First-principles data

Compound  Space group  Method  Result  measured
iridium nitride (Ir₂N)  Fm3̄m  PBEsol  formation enthalpy 1.43 eV/atom  -
zinc-blende InAs  F4̄3m  PBEsol  bulk modulus B0 56 GPa  bulk modulus = 58 GPa